- TaAgCo2 in P4/mmm, #123: r2SCAN meta-GGA (remark: doubtful) electronic density of states near the Fermi level (within about 0.2 eV) 0.153 states/eV per atom
- ordered Ge0.2Si0.8C in R3m, #160: vdW-DF-cx electronic density of states near the Fermi level (within about 0.2 eV) 0.171 states/eV per atom
- SrY2CoO5 in Immm, #71: DFT (PBEsol) electronic density of states near the Fermi level (within about 0.2 eV) 0.180 states/eV per atom, DOS spin polarization near EF -51.17 %, GH 61.95 GPa, VRH-averaged elastic modulus E 162.8 GPa, polycrystalline Poisson's ratio ν (Hill average) 0.314, longitudinal sound speed in the polycrystalline material 6.260 km/s
- GaNbTe4 in P2/m, #10: rSCAN electronic density of states near the Fermi level (within about 0.2 eV) 0.491 states/eV per atom
- MoReSe4, atomically thin sheet, -1.6% in-plane uniaxial strain perpendicular to the shortest lattice vector: DFT (PBE) electronic density of states near the Fermi level (within about 0.2 eV) 0.485 states/eV per atom, elastic strain energy 2.223 meV atom⁻¹, uniaxial stress as force per unit width (positive for tension) -1.262 N/m
- hexagonal PtPb: SCAN electronic density of states near the Fermi level (within about 0.2 eV) 0.475 states/eV per atom, mean Fermi velocity ⟨vF⟩ 8.010 10⁵ m/s
- NbPtS4, atomically thin sheet: GFN1-xTB (tight binding) (remark: doubtful: the average over energy may be far from the value at the Fermi level itself, and can even change the other way) electronic density of states near the Fermi level (within about 0.2 eV) 0.767 states/eV per atom
- ZrMoN2 in R-3m, on the lattice of TiMoN2: DFT (PBE) electronic density of states near the Fermi level (within about 0.2 eV) 0.427 states/eV per atom, mean Fermi velocity ⟨vF⟩ 6.321 10⁵ m/s
- Co2NiIn in I4/mmm: revPBE electronic density of states near the Fermi level (within about 0.2 eV) 1.318 states/eV per atom, mean Fermi velocity ⟨vF⟩ 2.234 10⁵ m/s, DOS spin polarization near EF -73.73 %, largest local magnetic moment (spin contribution) 1.510 μ_B
- A15 V3Al: DFT (PBE) electronic density of states near the Fermi level (within about 0.2 eV) 1.945 states/eV per atom
- NbTiS4 in P-6m2, #187, shear strain of +2.25% between the [11-20] and [1-100] directions: r2SCAN+rVV10 electronic density of states near the Fermi level (within about 0.2 eV) 0.481 states/eV per atom
- NbSi2CGe2 in Imm2, #44: DFT (PBEsol) electronic density of states near the Fermi level (within about 0.2 eV) 0.377 states/eV per atom
- MgY4ScRu2 in R-3m, #166: DFT-LDA electronic density of states near the Fermi level (within about 0.2 eV) 1.095 states/eV per atom
- FeO in Fm-3m, started as I4/mmm: DFT (PBEsol) electronic density of states near the Fermi level (within about 0.2 eV) 0.643 states/eV per atom, mean Fermi velocity ⟨vF⟩ 3.087 10⁵ m/s, DOS spin polarization near EF -92.91 %, largest local magnetic moment (spin contribution) 3.604 μ_B, energy relative to the rock-salt phase -0.59 meV atom⁻¹; vs expt.: ordered moment = 4.03 μB (for Fe, for the composition Fe₀.₉₉O, at 8 K, by neutron diffraction, on a powder)
- ordered Ta0.5Nb0.5HfGe2 in Pmmm, #47: PBE+rVV10L electronic density of states near the Fermi level (within about 0.2 eV) 0.465 states/eV per atom
- NbMoAs4 in Cm, -1.2% uniaxial strain along [010]: DFT (PBEsol) electronic density of states near the Fermi level (within about 0.2 eV) 0.454 states/eV per atom, elastic strain energy 1.045 meV atom⁻¹, uniaxial stress σ (positive in tension) -2.022 GPa
- NdLaBr4, atomically thin sheet, ε_biax = +1.5% in plane: DFT (PBEsol) electronic density of states near the Fermi level (within about 0.2 eV) 0.991 states/eV per atom, DOS spin polarization near EF 76.31 %, largest local magnetic moment (spin contribution) 3.435 μ_B, elastic strain energy 3.862 meV atom⁻¹, mean in-plane 2D stress (positive = tensile) 0.988 N/m
- hcp Al in P63/mmc: DFT (PBEsol) electronic density of states near the Fermi level (within about 0.2 eV) 0.424 states/eV per atom
- MnCoPd2 in Pmmm, #47: DFT (PBEsol) electronic density of states near the Fermi level (within about 0.2 eV) 0.854 states/eV per atom, mean Fermi velocity ⟨vF⟩ 2.954 10⁵ m/s, DOS spin polarization near EF -62.65 %, largest local magnetic moment (spin contribution) 3.708 μ_B
- ordered Ta0.5Nb0.5Ru in I4/mmm, #139, external pressure of 2.5 GPa: DFT-LDA electronic density of states near the Fermi level (within about 0.2 eV) 1.090 states/eV per atom, mean Fermi velocity ⟨vF⟩ 4.124 10⁵ m/s
- La2FeTiO6 in P4/mmm, #123: r2SCAN meta-GGA (remark: doubtful) electronic density of states near the Fermi level (within about 0.2 eV) 0.209 states/eV per atom, DOS spin polarization near EF -99.08 %, largest local magnetic moment (spin contribution) 3.845 μ_B
- tungsten digermanide in I4/mmm, #139: r2SCAN meta-GGA electronic density of states near the Fermi level (within about 0.2 eV) 0.209 states/eV per atom, mean Fermi velocity ⟨vF⟩ 4.773 10⁵ m/s
- Ag2I3 in R-3c, #167: GFN1-xTB (tight binding) electronic density of states near the Fermi level (within about 0.2 eV) 1.020 states/eV per atom
- LiAg in Pm-3m, #221, cell parameters taken from ScAg: WC electronic density of states near the Fermi level (within about 0.2 eV) 0.302 states/eV per atom, mean Fermi velocity ⟨vF⟩ 9.017 10⁵ m/s
- ordered GaAs0.5Sb0.5 in P3m1, #156, cell parameters taken from In2AsSb: DFT (PBE) (remark: doubtful) electronic density of states near the Fermi level (within about 0.2 eV) 0.071 states/eV per atom
- Ni2In-type Mn2Sn in P63/mmc, +0.5% uniaxial strain along [1-100]: DFT (PBE) electronic density of states near the Fermi level (within about 0.2 eV) 0.624 states/eV per atom, DOS spin polarization near EF -5.39 %, largest local magnetic moment (spin contribution) 3.030 μ_B, elastic strain energy 0.127 meV atom⁻¹, uniaxial stress σ (positive in tension) 0.611 GPa
- NiCu7 in C2/m, #12, (001)-plane biaxial strain: +2.4%: DFT (PBEsol) electronic density of states near the Fermi level (within about 0.2 eV) 0.373 states/eV per atom, elastic strain energy 11.45 meV atom⁻¹, mean in-plane stress σ∥ (positive = tensile) 6.621 GPa
- B2 AuZn, external pressure of 4 GPa: DFT (PBE) electronic density of states near the Fermi level (within about 0.2 eV) 0.233 states/eV per atom, mean Fermi velocity ⟨vF⟩ 14.90 10⁵ m/s
- Ga3NPAs in P3m1: DFT-LDA electronic density of states near the Fermi level (within about 0.2 eV) 0.084 states/eV per atom
- Cd4MnSe5 in R3m, #160, external pressure of 4 GPa: DFT (PBEsol) (remark: doubtful: the average over energy may be far from the value at the Fermi level itself, and can even change the other way) electronic density of states near the Fermi level (within about 0.2 eV) 0.019 states/eV per atom
- CuSiSb2 in P4/mmm, at 4 GPa: PW91+SOC electronic density of states near the Fermi level (within about 0.2 eV) 0.506 states/eV per atom
- NaZnO4 in P2/m, #10, +1.5% strain along [010], no Poisson relaxation: DFT-LDA electronic density of states near the Fermi level (within about 0.2 eV) 0.734 states/eV per atom, elastic strain energy 1.119 meV atom⁻¹, uniaxial stress σ (positive in tension) 1.907 GPa